Computed values

crystal	symmetry	case	experiment	theory	remark	result
PbRuTeO6	P312	+2% biaxial strain in the (0001) plane, other dimensions held	-	HISS	-	calculated band gap 2.98 eV
SnRu2MnSc2	C2/m	-	-	HSE06 hybrid DFT	-	cell volume per atom 16.9 Å³/atom
K2Li2ThO4	C2/m	-	-	HLE16	-	calculated band gap 3.89 eV
Cd6S5Se	R3m	-	-	DFT (PBEsol)	-	θD from the mean sound velocity 211.6 K
Al7MgBa2	P-4m2	-	-	DFT-LDA	-	cell volume per atom 23.1 Å³/atom
δ-Ni2Al3	-	+0.75% shear strain between [0001] and [11-20]	-	r2SCAN meta-GGA	without LO-TO splitting	highest-frequency Γ mode without LO–TO splitting 389 cm-1
Ag2AcBS4	I222	-	-	HSE06 hybrid DFT	doubtful	lowest q = 0 optical phonon frequency ν_opt (minus sign if imaginary) 23.79 cm-1
ZnZrHf	P63/mmc	-	-	DFT (PBEsol)	-	bulk modulus 111 GPa
SrB2PtO6	R-3	+3% biaxial strain in the (11-20) plane, other dimensions held	-	DFT (PBEsol)	-	calculated band gap 2.13 eV
Mn	R-3m	-2% biaxial strain in the (0001) plane	-	PET-OMAD-S (machine-learned potential)	-	lowest q = 0 optical phonon frequency ν_opt (minus sign if imaginary) 128.1 cm-1
Cd4HgSSe4	R3m	-	-	r2SCAN meta-GGA	-	cell volume per atom 28.3 Å³/atom
In2Cu3	P-3m1	-	-	DFT (PBEsol)	-	DOS within ~0.2 eV of EF 0.239 states/eV per atom; Drude plasma energy ħω_p averaged over directions 6.888 eV; Drude ħω_p (ab-plane component) 7.160 eV; Drude plasma frequency for light polarized along c 6.309 eV; direction-averaged ρλ 11.65 10⁻¹⁶ Ω m²; ab-plane ρ × λ 10.78 10⁻¹⁶ Ω m²
B2AsP	Cm	-	-	PET-OMAD-S (machine-learned potential)	-	Hill-averaged shear modulus GH 119.7 GPa; Young's modulus (Voigt–Reuss–Hill average) 284.2 GPa; highest Gamma-point phonon wavenumber of the calculated cell 752.4 cm-1; mixing energy relative to BP and BAs in the P63mc structure 14.74 meV atom⁻¹; Voigt-Reuss-Hill Poisson ratio ν_VRH 0.187; empirical Vickers hardness estimate 18.08 GPa
PdMoHf2	Fm-3m	-	-	OFR2	-	DOS within ~0.2 eV of EF 0.393 states/eV per atom; Fermi velocity averaged over the Fermi surface 4.370 10⁵ m/s
Cu3Pt4	R3	-	-	DFT (PBEsol)	-	bulk modulus 234 GPa
CuCo3NbTa	R3m	-	-	r2SCAN meta-GGA	-	lattice parameter along the a axis 4.789 Å; c-axis lattice parameter 11.44 Å; crystallographic density Dx 11.28 g/cm3; avg. NN distance rNN 2.483 Å; shortest Nb–X distance (X in the first shell) 2.725 Å; distance from Nb to its farthest first-shell neighbor 2.915 Å
Hf3Co6Al2In	Immm	-	-	r2SCAN meta-GGA	-	enthalpy of formation -0.45 eV/atom
HgCdSe2	Cm	+1.5% biaxial strain in the (001) plane	-	PBEsol+D3	-	cell volume per atom 27.0 Å³/atom
MgS2	Pnnm	-	-	DFT (PBEsol)	without LO-TO splitting	highest-frequency Γ mode without LO–TO splitting 497 cm-1
Bi3ScSe4Cl4	Cm	-	-	DFT-LDA	-	direction-averaged hole mass mh (harmonic mean) 1.395 m_e
RuSi	Cmcm	-	RuSi (P213): band gap = 0.31 eV (activated resistivity)	PBEsol+DMFT	-	calculated band gap 0.00 eV
Hg3MgS2Te2	Amm2	-	-	HSE06 hybrid DFT	-	calculated direct gap Eg,dir 0.524 eV; direction-averaged hole mass mh (harmonic mean) 0.140 m_e
SrPtAl3	I4mm	-	-	BLYP	-	cell volume per atom 22.3 Å³/atom
SbF3	Cmcm	-	SbF3 (Ama2): optical gap = 4.3 eV (UV-vis-NIR absorption edge)	HSE06+D3	-	calculated band gap 4.99 eV
V6WSi	Pm-3	-	-	GAM	-	enthalpy of formation -0.31 eV/atom
MnPt2Ga	P4/mmm	-	-	BLYP	not the ground state	calculated band gap 0.00 eV
Nb4Mo	I4/m	-0.5% biaxial strain in the (001) plane	-	PET-OMAD-S (machine-learned potential)	-	cell volume per atom 17.0 Å³/atom
CdZnMgSe3	P1	-	-	MACE-MPA-0 (machine-learned potential)	-	enthalpy of formation -0.86 eV/atom
Al5Nb3	Cmmm	-	-	GAM	-	θD from the mean sound velocity 524.3 K
SnCl3	C2/m	at 2 GPa	-	r²SCAN+D3(BJ)	doubtful: the cells may differ in a second way, such as a distortion that only some of them made, so their differences needn't come from the stated change	lowest q = 0 optical phonon frequency ν_opt (minus sign if imaginary) 29.29 cm-1
Ge3C	P-4m2	-	-	DFT (PBEsol)	-	θD from the mean sound velocity 438.2 K
CsNaS	P42/mmc	-	-	HSE06 hybrid DFT	-	calculated direct gap Eg,dir 2.345 eV